Calculated properties

Measurements on Sn (Fd-3m) find a volume of 34.19 Å³/atom (diffraction). With BLYP, we obtain for α-Sn in Fd$\bar{3}$m a volume per atom of 40.0 Å³ per atom. Calculations on orthorhombic MgCaF$_{4}$ in Cmmm (+1.2% uniaxial strain along [100]) with PBEsol yield a volume per atom of 13.3 Å³ per atom. Calculations on HfSSe in Pm with PBE+D3(BJ) yield a volume per atom of 22.9 Å³ per atom. With PBE, we obtain for ScAlO3 in R3c (remark: doubtful: it includes the strain energy of another functional's geometry) an E$_{form}$ of -3.21 eV/atom. Calculations on trigonal SnGe$_{3}$Si$_{8}$ in P3m1 (+2% uniaxial strain along [0001]) with PBE yield an average transverse strain of -0.336 %. With revPBE, we obtain for TaNiSi in F-43m (remark: without LO-TO splitting) a highest Γ-point phonon frequency of 294 1/cm. With PBE+D3(BJ), we obtain for WMoTe4 in Cm (remark: doubtful) an average high-frequency dielectric constant of 17.47 and an isotropically averaged refractive index n(λ → ∞) of 4.180. Calculations on tetragonal Ru$_{2}$LaKO$_{6}$ in I$\bar{4}$2m (-0.75% biaxial strain in the (001) plane) with r²SCAN yield a cell parameter a of 5.474 Å, a c lattice constant of 8.026 Å, a crystal density of 6.576 g cm⁻³, a ⟨d$_{NN}$⟩ of 2.094 Å, a min. Ru–1NN distance of 1.974 Å and a distance from ruthenium to the furthest atom in its first coordination sphere of 2.006 Å.